First-principles data

tetragonal BaZnGe (#129)
functional: HSE06
atomic volume: 26.8 Å³/atom
measured: BaZnGe (P63/mmc): volume 27.68 Å³/atom (diffraction)

trigonal InAl₅AsSb₅ (#156), +1.5% biaxial strain in the (11-20) plane
functional: r2SCAN
atomic volume: 29.9 Å³/atom

rhombohedral LaTaC₂ (#166)
functional: r2SCAN
bulk resistivity × MFP, basal plane: 29.06 10⁻¹⁶ Ω m²
ρ × λ parallel to the c axis: 21.41 10⁻¹⁶ Ω m²

Cd2MnO3 (P63mc)
functional: HISS
remark: not the ground state; doubtful
theoretical band gap: 0.89 eV

rhombohedral BaLa₂ZrO₆ (#146)
functional: PBEsol
wavenumber of the lowest-lying optical phonon at the Brillouin zone centre (negative if imaginary): 87.31 cm-1
orientationally averaged electronic relative permittivity εr,∞: 4.496
static refractive index n(0) averaged over directions: 2.120
birefringence n∥ − n⊥ relative to the optic axis: -0.070

K2ScTlI6 (R3)
functional: r2SCAN
formation energy: -1.54 eV per atom

orthorhombic BaSrCu₃O₅ (#38)
functional: PBEsol+DMFT
largest paramagnetic-state d-shell local moment at long times: 0.379 μ_B
largest instantaneous d-shell magnetic moment: 0.913 μ_B
quasiparticle mass renormalisation: 3.178

tetragonal Zn₅AuCu₂ (#139)
functional: PBEsol
D(E) averaged from about 0.2 eV below to about 0.2 eV above EF: 0.234 states/eV per atom